Simulation summary

Q: What does r2SCAN meta-GGA give for V$_{Ti}$[0] (site 1 of 2) in TiZrHfN$_3$ [P2/m] (24-atom cell, from the pure elements)?
A: The energy of formation is 3.1 eV.

Q: What does sX-LDA give for SnKH [Ama2]?
A: The electron band mass is 0.43 m0.

Q: What does HSE03 give for ZnP$_2$O$_4$H$_4$ [Pmma]?
A: The calculated largest gap near E$_F$ is 5.524 eV and the calculated energy gap between occupied and unoccupied states is 5.524 eV.

Task: estimate the r2SCAN meta-GGA result for Fe substituting for Al (next to 1 C and 3 N) in Al8C3N4 [R-3m] (1 in 24).
Answer: lattice parameter along the a axis 3.221 Å, c-axis lattice parameter 55.35 Å, average bond length at the dopant site (4 nearest neighbors) 2.034 Å and relative change in volume per atom 0.427 %

Task: estimate the BLYP result for the (10$\bar{1}$0) surface plane of B8 barium monoxide (6.5 Å film).
Answer: ionization energy 1.0 eV
Experimentally, BaO (Fm-3m) has an ionisation energy of 5 eV (photoemission threshold).

Task: estimate the r2SCAN meta-GGA result for Ta$_{Ti}$ in Ti$_2$ZrN$_4$ [Cmcm] (1 in 12).
Answer: electronic density of states near the Fermi level (within about 0.4 eV) 0.067 states/eV per atom

Task: estimate the DFT-LDA result for the (110) surface plane of Co$_3$Rh [P4/mmm] (3.6 Å film) (remark: doubtful: it includes the strain energy of another functional's geometry).
Answer: specific surface energy 3.2 J/m2

Q: What does r2SCAN meta-GGA give for Zr$_{Hf}$ in TaHfN$_2$ [P$\bar{3}$m1] (1 in 9)?
A: The electronic density of states near the Fermi level (within about 0.4 eV) is 0.405 states/eV per atom.

Task: estimate the HSE06+D3(BJ) result for a freestanding sheet of Ta$_2$Se [P4/nmm] (1 layer) (remark: doubtful: it includes the strain energy of another functional's geometry).
Answer: E$_f$ -0.4 eV/atom

Task: estimate the GGA-PBEsol result for Al$_3$Pd$_2$Nb [P4/mmm].
Answer: B$_0$ 165 GPa

Task: estimate the WC result for F$_{O}$ (site 2 of 3) in strontium pyroantimonate weberite (1 in 28).
Answer: calculated largest gap near E$_F$ 1.073 eV and calculated energy gap between occupied and unoccupied states 0.000 eV
Experiment gives undoped Sr2Sb2O7 (Imma) a band gap of 3.86 eV (powder, UV-vis diffuse reflectance).

Task: estimate the GAM result for AlZn$_2$Ba [R$\bar{3}$m].
Answer: electronic density of states near the Fermi level (within about 0.2 eV) 0.592 states/eV per atom and Fermi velocity averaged over the Fermi surface 5.282 10⁵ m/s

Q: What does DFT-LDA give for Sc7Hf2 [P-31m]?
A: The electronic density of states near the Fermi level (within about 0.4 eV) is 1.650 states/eV per atom.

Task: estimate the r2SCANh result for VNbSc$_2$O$_8$ [Amm2].
Answer: optical transition energy (median) 8.647 eV

Q: What does B3LYP give for Pb$_{In}$ (site 1 of 3) in In$_7$Te$_{10}$ [R32] (1 in 14)?
A: The calculated energy gap between occupied and unoccupied states is 0.702 eV, the total spin magnetic moment of the cell is 1 Bohr magnetons and the largest local magnetic moment (spin contribution) is 0.147 Bohr magnetons.

Q: What does r2SCAN+SOC give for V$_{Ge}$[0] (site 3 of 7) in ordered Sn$_{0.3}$Ge$_{0.7}$ [Imm2] (30-atom cell)?
A: The electronic density of states near the Fermi level (within about 0.4 eV) is 0.218 states/eV per atom.